First-principles data

Within PBE, ordered Ga0.5Al0.5As (P3m1) (P3m1 order with 17% unlike pairs) is found to have a formation energy from the elements of -0.4 eV atom⁻¹. Within SevenNet-0 (machine-learned potential), Cr2Mo4CN5 (P3m1) is found to have a formation energy from the elements of -0.4 eV atom⁻¹. delta-tantalum nitride (Fm-3m) was studied in PET-MAD-S 1.6 (machine-learned potential), where its total energy per atom referenced to the wurtzite (B4) structure equals -52.64 meV per atom. When CuZn (Pm-3m) is measured, the formation enthalpy is -0.12 eV/atom. beta-brass (CuZn) (Pm-3m) was studied in PBEsol, where its formation energy from the elements equals -0.1 eV atom⁻¹. Nb6CN5 (P2/m) was studied in PBEsol, where its DOS within ~0.4 eV of E_F equals 0.428 states/eV per atom. Within PBE, vanadium dioxide(B) (+0.8% biaxial strain in the (001) plane) is found to have a d_max from O to its first coordination shell of 2.119 Å and a strain perpendicular to the (001) plane of -0.844 %. Pt2BC2 (I4/mmm) was studied in RPBE, where its DOS within ~0.2 eV of E_F equals 0.425 states/eV per atom. As measured, unstrained LiO (P63/mmc) has a volume of 8.47 Å³/atom (diffraction). Within r2SCAN, hexagonal lithium peroxide (P6_3/mmc) (-0.75% biaxial strain in the (0001) plane) is found to have an average volume per atom of 8 Å^3/atom. Within LDA, NiCuV6 (Pm-3) is found to have an average volume per atom of 12 Å^3/atom. PbHgMn4 (P-6m2) (+2.4% biaxial strain in the (10-10) plane, other dimensions held) was studied in revTPSS, where its net magnetization equals 0.0 Bohr magnetons per atom. SiO2 (P6422) (+4.5% biaxial strain in the (0001) plane) was studied in PET-OMat-S (machine-learned potential), where its strain energy E_s equals 25.10 meV per atom and its average of the two in-plane principal stresses (tension taken as positive) equals 6.312 GPa. Within SevenNet-0 (machine-learned potential), NiPd4PtSi3 (Pm) (remark: doubtful: it relaxed to a cell whose proportions differ from the given one's by over 8%) is found to have an average volume per atom of 14 Å^3/atom. WRb2Cl6 (Fm-3m) was studied in PET-OMAD-S (machine-learned potential), where its polycrystalline shear modulus in the Voigt-Reuss-Hill approximation equals 8.53 GPa, its VRH Young's modulus equals 21.03 GPa, its C11 equals 21.09 GPa, its C12 equals 9.17 GPa, its C44 equals 10.84 GPa and its ν_H equals 0.233. Ti2CGe MAX phase (P63/mmc) (+3% uniaxial strain along [0001], other dimensions held) was studied in r2SCAN, where its strain energy E_s equals 10.90 meV per atom and its applied uniaxial stress (σ > 0 for tension) equals 8.599 GPa. Measurements on unstrained PtSe2 (P-3m1) find a volume of 20.18 Å³/atom (diffraction). Within optB88-vdW, 1T-platinum diselenide (+1.5% biaxial strain in the (0001) plane) is found to have an average volume per atom of 22 Å^3/atom. gamma-TiAl (P4/mmm) was studied in SCAN, where its DOS within ~0.2 eV of E_F equals 0.770 states/eV per atom and its average v_F equals 4.147 10⁵ m/s. Within HSE06@PBE, KAsF6 (potassium hexafluoroarsenate) (R-3) is found to have a calculated E_g^dir of 8.067 eV. Within LDA, a nanosheet of CaCl2 (calcium chloride) (-1.2% biaxial strain in its plane) is found to have an electron affinity of 2.9 eV. Within PBEsol, a nanosheet of TiGePTe2 (remark: without LO-TO splitting) is found to have an ω_max(Γ) of 295 cm-1. Within RPBE, a nanosheet of Ni2PClBr2 (+3% uniaxial strain in its plane, at right angles to a shortest lattice vector, other dimensions held) (remark: doubtful) is found to have a WF of 5.7 eV. Within PET-OMat-S (machine-learned potential), Ti6BC3 (Amm2) (remark: without LO-TO splitting) is found to have an ω_max(Γ) of 702 cm-1. LiAu2 (P6/mmm) was studied in PBE+D3(BJ), where its calculated band-gap energy equals 0.0 eV. Ti2ZrPb3O9 (Cmm2) (+2.25% shear strain between [010] and [100]) was studied in HSEsol, where its calculated band-gap energy equals 3.5 eV. HfZrO4 (Pc) (+2% biaxial strain in the (010) plane, other dimensions held) was studied in PBE, where its reciprocal of the direction-averaged inverse hole effective mass equals 1.803 m_0.